First-principles data

mTASK run on CsCl-type InPd, +3% biaxial strain in the (111) plane, other dimensions held finished: D(E) averaged from about 0.2 eV below to about 0.2 eV above E_F = 0.343 states/eV per atom, average Fermi velocity = 10.54 10⁵ m/s
MACE-MPA-0 (machine-learned potential) run on Cd6SnS3Se4 (space group Cm) finished: formation energy = -0.5 eV per atom
PBEsol run on Ga₃Co₆Fe (space group P2₁/m) finished: magnetic moment = 0.9 μB/atom
LDA run on Ni₆Rh₃V₂Ta (space group C2/m) finished: D(E) averaged from about 0.4 eV below to about 0.4 eV above E_F = 0.911 states/eV per atom
HSE06 run on MnSrP (space group P4/nmm), at 4.5 GPa (remark: doubtful: the cell isn't fully relaxed) finished: average volume per atom = 21 Å^3/atom
r2SCAN run on γ′-Ni3Al (space group Pm-3m), +1.6% uniaxial strain along [111] finished: D(E) averaged from about 0.2 eV below to about 0.2 eV above E_F = 0.586 states/eV per atom, average Fermi velocity = 3.118 10⁵ m/s, spin polarisation of the electronic states near the Fermi level = -64.62 %, largest single-site spin moment (m_max) = 0.329 μB; vs experiment: unstrained Ni3Al (cubic Cu3Au type (L1_2), Pm-3m): ordered moment = 0.075 μB (for Ni, magnetisation)
HISS run on ZnAt₂ (space group I4̄2d) finished: electron effective mass = 0.21 m₀
HSE06+D3 run on C10H8Br2F2Sb2Pt (space group P-1) finished: calculated minimum direct band gap = 0.956 eV
PBEsol run on PrRbSe₂ (space group R3̄m), +1.6% biaxial strain in the (10-10) plane finished: unit-cell edge length a = 4.298 Å, cell length c = 23.94 Å, calculated density = 4.941 g cm⁻³, mean NN distance = 3.072 Å, shortest Rb–neighbor distance in the first coordination shell = 3.465 Å, longest Rb–X distance (X = first-shell neighbor) = 3.474 Å; vs experiment: unstrained PrRbSe2 (R-3m): a = 4.352, c = 23.655 Å (153 K, X-ray diffraction)
HLE16 run on MnCaNa₂P₂O₈ (space group P3̄m1) finished: calculated E_g = 4.6 eV
PBEsol run on CsBaBi (space group P4/nmm), at 3 GPa finished: elastic modulus C13 = 19.34 GPa, elastic modulus C33 = 35.94 GPa, elastic modulus C44 = 0.72 GPa, VRH Poisson's ratio = 0.428, polycrystalline longitudinal elastic wave velocity v_l = 2.128 km/s, aggregate shear-wave velocity V_S = 0.757 km/s
rVV10 run on C₆H₁₆CoN₁₀O₈ (space group P1̄) finished: average volume per atom = 9 Å^3/atom; vs experiment: volume = 8.76 Å³/atom (193 K, diffraction)